Simulation summary

## Ni2 Sc3 (11-20) surface (R-3, No. 148), non-spin-polarized
DFT (r2SCAN) results
work function: 3.07 eV

## ZrReSi (P-62m)
DFT (r2SCAN) results
bulk modulus: 221 GPa

## Mn5Si2 (P41212), (100) surface
DFT (r2SCAN) results
surface energy: 1.70 J/m2

## Cu2 Hg1 Se3 Sn1 Te1 (Cm, No. 8)
hybrid DFT (HSE06) results
theoretical least direct gap: 0.28 eV
theoretical band gap with spin-orbit coupling: 0.18 eV

## monoclinic germanium monoarsenide
r²SCAN+D4 results
formation energy: -0.06 eV/atom

## Gd2 O6 W1 (C2/c, No. 15)
DFT (r2SCAN) results
volume: 13.2 Å³/atom

## Ag2 Cd1 S2 Se2 Si1 (100) surface (C2, No. 5)
DFT (r2SCAN) results
ionization energy: 5.17 eV

## Bi1 In1 S2 (P2<sub>1</sub>/m, No. 11)
DFT (r2SCAN) results
theoretical band gap: 0.00 eV

## C4N6 (Cmce)
r²SCAN+rVV10 results
volume: 13.3 Å³/atom
expt.: volume 14.21 Å³/atom (150 K, diffraction)

## Er4AlS2 (Cmcm)
DFT (r2SCAN) results
remark: 4f moments left out
net magnetic moment: 0.00 μB/atom

## Cd2 Cu1 Ga1 Te4 (I-4, No. 82)
hybrid DFT (HSE06) results
theoretical band gap: 1.26 eV

## Rb2SnAs2Se6 (P-3)
r²SCAN+rVV10 results
net magnetic moment: 0.00 μB/atom

## Ag1 In1 S3 Zn1 (Cm, No. 8)
an optimally tuned hybrid with spin-orbit coupling results
theoretical band gap: 1.92 eV

## Ge16 Hf15 Li1 (Cm, No. 8), non-spin-polarized
DFT (r2SCAN) results
formation energy: -0.65 eV/atom

## Au1 Ge1 La1 (10-13) surface (P6<sub>3</sub>mc, No. 186)
DFT (r2SCAN) results
surface energy: 1.12 J/m2

## O6 Sn5 (P2<sub>1</sub>/c, No. 14)
hybrid DFT (HSE06) results
theoretical band gap: 2.16 eV